DFT (PBEsol) predicts that AuCoSe₂ [P6₃/mmc, #194] (on the lattice of AuCoS2) (remark: without LO-TO splitting) has a highest zone-center phonon of 396 cm⁻¹.
DFT (PBEsol) gives Sr₃SSe₂ [P3̄m1, #164] (+0.5% uniaxial strain along [1-100]) (remark: without LO-TO splitting) a highest zone-center phonon of 230 cm⁻¹.
SevenNet-l3i5 (machine-learned potential) gives Au₅Si [P6̄2m, #189] (remark: doubtful: it relaxed to a cell whose proportions differ from the given one's by over 8%; without LO-TO splitting) a highest zone-center phonon of 116 cm⁻¹.
PET-OMat-S (machine-learned potential) predicts that MgCdGe₂P₄ [I4̄, #82] (remark: without LO-TO splitting) has a highest zone-center phonon of 365 cm⁻¹.
optPBE-vdW gives B2 rhodium aluminide (remark: without LO-TO splitting) a highest zone-center phonon of 268 cm⁻¹.
rev-vdW-DF2 predicts that magnesium telluride [R3̄m, #166] (+1% biaxial strain in the (0001) plane) (remark: without LO-TO splitting) has a highest zone-center phonon of 242 cm⁻¹.
MACE-MPA-0 (machine-learned potential) gives Sr3Sc2O5S [P4/mmm] (remark: without LO-TO splitting) a highest zone-center phonon of 682 cm⁻¹.
DFT (PBEsol) predicts that NiAs-type IrSn (at 3 GPa) (remark: without LO-TO splitting) has a highest zone-center phonon of 183 cm⁻¹.
DFT (r2SCAN) predicts that epsilon-Cu₃Sn [Pmmn, #59] (+1.6% biaxial strain in the (001) plane) (remark: without LO-TO splitting) has a highest zone-center phonon of 208 cm⁻¹.
When NaBr (Fm-3m) is measured, the highest zone-centre phonon is 135 cm⁻¹ (film, far-infrared transmission). DFT (PBEsol) predicts that B1 sodium bromide (-2% uniaxial strain along [110]) (remark: without LO-TO splitting) has a highest zone-center phonon of 145 cm⁻¹.
r2SCAN+D3(BJ) gives Nb₂S [P4/nmm, #129] (+2% uniaxial strain along [110]) (remark: without LO-TO splitting) a highest zone-center phonon of 322 cm⁻¹.
DFT (PBEsol) predicts that YPt₄Ag [F4̄3m, #216] (remark: without LO-TO splitting) has a highest zone-center phonon of 260 cm⁻¹.
MACE-MPA-0 (machine-learned potential) gives Ti₃Mo₃Al₂ [Pmm2, #25] (remark: without LO-TO splitting) a highest zone-center phonon of 319 cm⁻¹.
DFT (PBEsol) predicts that zeta′-Au₅Sn (+0.75% uniaxial strain along [0001]) (remark: without LO-TO splitting) has a highest zone-center phonon of 138 cm⁻¹.
DFT (PBEsol) gives Na₂Cu₂ZrTe₄ [C2/m, #12] (remark: without LO-TO splitting) a highest zone-center phonon of 198 cm⁻¹.
PET-OMat-S (machine-learned potential) predicts that In3Al2P4Sb [Imm2] (on the lattice of In3Al2As4Sb) (remark: without LO-TO splitting) has a highest zone-center phonon of 357 cm⁻¹.